Formula; Symmetry; Case; Method; Remark; Result; experiment
HfZrN; Pmn21; (100) surface, 8.2 Å film; DFT (LDA); -; WF 2.92 eV; -
cubic Al6 B1 Ga1 P8; F-43m, no. 216; -; DFT-PBEsol; -; heat of formation -0.44 eV/atom; -
gamma-GaSe; -; neutral Ga(Se) center (site 1 of 2), 28-atom simulation cell, Ga-rich chemical potentials; PBE+D3(BJ); -; energy of formation 1.95 eV; -
rhombohedral Cd1 O2 Zn1(11-20); R3m, no. 160; 6.9 Å thin film; DFT-PBE; -; theoretical bandgap energy 0.91 eV; -
hexagonal Mo1 N2 W1(11-20); P-6m2, no. 187; 4.3 Å thin film; DFT-r2SCAN; -; electronic density of states near the Fermi level (within about 0.2 eV) 0.621 states/eV per atom; -
orthorhombic C1 K1 N1 S1; Pbcm, no. 57; -; DFT-r2SCAN; -; "lattice parameter a 6.693 Å; lattice parameter b 6.657 Å; unit-cell parameter c 7.500 Å"; a = 6.66, b = 6.635, c = 7.58 Å (diffraction, on the paper's own axes)
chalcopyrite AgGaSe2(110); I-42d, no. 122; 8.4 Å thin film; DFT-r2SCAN; -; theoretical bandgap energy 1.76 eV; bulk AgGaSe2 (I-42d): band gap = 1.83 eV (direct)
β-Ge3N4(0001); P6_3/m, no. 176; 7.7 Å thin film; WC; doubtful: it includes the strain energy of another functional's geometry; surface energy per unit area 2.10 J/m²; -
monoclinic S3 Se1 Sn2; C2/m, no. 12; -; HSE06@PBE; -; theoretical bandgap energy 1.83 eV; -
orthorhombic Ge1 Hf1 O4; Cmmm, no. 65; neutral O(i) center, cell size N_atoms = 24; DFT-PBE; -; maximum atomic displacement in the host lattice 0.707 Å; -
Br4 Cl2 Pb3; -; sheet; DFT-PBEsol; doubtful: it includes the strain energy of another functional's geometry; enthalpy of mixing from the two-dimensional end members PbBr2 and PbCl2 of the same structure type 0.724 meV atom⁻¹; -
YAg4In; F-43m; neutral Ag-on-Y antisite, 24-atom cell; PW91; -; electronic density of states near the Fermi level (within about 0.4 eV) 0.327 states/eV per atom; -